Simulation summary

B2 ZnAu (space group Pm-3m, #221) was studied in PBEsol, where its lattice constant a equals 3.130 Å, its density equals 14.21 g/cm³ and its mean distance to the nearest neighbour equals 2.710 Å. Experiment gives it a = 3.146 Å (B2 (CsCl type)).

fcc La was studied in PBEsol, where its lattice constant a equals 5.134 Å, its density equals 6.818 g/cm³, its mean distance to the nearest neighbour equals 3.630 Å and its mean distance from La to its 12 nearest neighbours equals 3.630 Å. As measured, it has a = 5.304 Å (β (A1, fcc), high-temperature phase) and a density of 6.166 g/cm³ (fcc).

tetragonal AgLaSb$_{2}$ (space group P4/nmm, #129) (under an applied pressure of 2 GPa) was studied in PBEsol, where its lattice constant a equals 4.349 Å, its lattice constant c equals 10.50 Å, its density equals 8.200 g/cm³, its mean distance to the nearest neighbour equals 2.985 Å, its shortest distance from Ag to its first shell of neighbours equals 2.829 Å and its longest distance from Ag to its first shell of neighbours equals 3.075 Å. In the lab, AgLaSb2 (tetragonal high-temperature phase, P4/nmm) at ambient pressure shows a = 4.39, c = 10.84 Å.

Within PBEsol, rock-salt CaS (space group Fm-3m, #225) (ε$_{biax}$ = +1.6% in the (111) plane) is found to have a lattice constant a of 5.670 Å, a density of 2.630 g/cm³, a mean distance to the nearest neighbour of 2.835 Å, a shortest distance from S to its first shell of neighbours of 2.835 Å, a longest distance from S to its first shell of neighbours of 2.835 Å and a strain normal to the (111) plane of -1.177 %. In the lab, unstrained CaS (Fm-3m) shows a = 5.689 Å (powder, X-ray diffraction). In the lab, unstrained CaS (oldhamite, cubic, Fm-3m) shows a density of 2.59 g/cm³.

rhombohedral AlScN$_{2}$ (space group R-3m, #166) was studied in PBEsol, where its lattice constant a equals 3.030 Å, its lattice constant c equals 14.68 Å, its density equals 4.268 g/cm³, its mean distance to the nearest neighbour equals 2.109 Å, its shortest distance from N to its first shell of neighbours equals 2.083 Å and its longest distance from N to its first shell of neighbours equals 2.189 Å.

Within PBEsol, CsCl-type AlCo is found to have a lattice constant a of 2.823 Å, a density of 6.344 g/cm³ and a mean distance to the nearest neighbour of 2.444 Å. In the lab, AlCo (Pm-3m) shows a = 2.87 Å (β, cP2) and a density of 6.07 g/cm³ (pycnometric).

bcc Ta (under an applied pressure of 3 GPa) was studied in PBEsol, where its lattice constant a equals 3.266 Å, its density equals 17.25 g/cm³, its mean distance to the nearest neighbour equals 2.829 Å, its shortest distance from Ta to its first shell of neighbours equals 2.829 Å, its longest distance from Ta to its first shell of neighbours equals 2.829 Å and its change in volume equals -1.372 %. When Ta (Im-3m) at ambient pressure is measured, a = 3.296 Å (polycrystal, 298 K) and the density is 16600 kg/m³ (at STP).

MgGeN2 (space group R3m) (+0.75% biaxial strain in the (0001) plane) was studied in PBEsol, where its lattice constant a equals 3.224 Å, its lattice constant c equals 16.15 Å, its density equals 4.282 g/cm³, its mean distance to the nearest neighbour equals 1.882 Å and its strain normal to the (0001) plane equals -0.295 %. Experiment gives unstrained MgGeN2 (Pna21) a density of 4.41 g/cm³ (X-ray density, X-ray powder diffraction).